DFT results

r²SCAN+rVV10 run on tetragonal BaLiN (space group No. 131) finished: K0 = 49 GPa
PBEsol run on L21 AlCu2Sc finished: K0 = 120 GPa
r²SCAN run on orthorhombic SnPd finished: K0 = 108 GPa
PBEsol run on orthorhombic InNb5HfSb (space group No. 25) finished: K0 = 163 GPa
r²SCAN run on monoclinic La2O4 (space group No. 12) finished: K0 = 128 GPa
r²SCAN+rVV10 run on SbSiTe3 (space group R-3) finished: K0 = 25 GPa
r²SCAN run on orthorhombic HfB2O5 (space group No. 60) finished: K0 = 83 GPa [observed: HfB2O5 (P21/c): bulk modulus 223 GPa (single crystal, synchrotron single-crystal X-ray diffraction in a diamond anvil cell)]
r²SCAN+rVV10 run on CuAu-ordered In0.5Al0.5As (space group No. 115) finished: K0 = 69 GPa
r²SCAN run on Ru2ZrSb (space group I4/mmm) finished: K0 = 204 GPa
PBEsol run on trigonal ZrSc3H4S2 (space group No. 156) finished: K0 = 115 GPa
r²SCAN+rVV10 run on Pb25Mg7Se8S24 (space group R3m) finished: K0 = 58 GPa
r²SCAN+U run on orthorhombic V2O5 (space group No. 19) finished: K0 = 34 GPa [observed: V2O5 (Pmmn): bulk modulus 50 GPa]
r²SCAN run on tetragonal Zn2Co2ErC (space group No. 123) finished: K0 = 155 GPa
PBEsol run on rhombohedral CuBiTe2 (space group No. 160) finished: K0 = 54 GPa
r²SCAN+rVV10 run on CuAu-ordered GaSb0.5As0.5 finished: K0 = 64 GPa
r²SCAN+rVV10 run on trigonal PdRa6Te3 (space group No. 164) finished: K0 = 17 GPa
r²SCAN run on cubic ordered Cd0.75Zn0.25Se (space group No. 215) finished: K0 = 55 GPa
r²SCAN run on PdSbAs (space group P213) finished: K0 = 108 GPa
r²SCAN+U+rVV10 run on MgNiO3 (space group R-3) finished: K0 = 191 GPa
r²SCAN run on hexagonal Ir3HfB4 (space group No. 176) finished: K0 = 279 GPa
r²SCAN+rVV10 run on WB2S4 (space group R3m) finished: K0 = 60 GPa
r²SCAN run on cubic OsRuNbEr (space group No. 216) finished: K0 = 202 GPa
r²SCAN+U run on cubic TiPtBa2O6 (space group No. 225) finished: K0 = 180 GPa
r²SCAN run on orthorhombic K2Cs2O (space group No. 63) finished: K0 = 6 GPa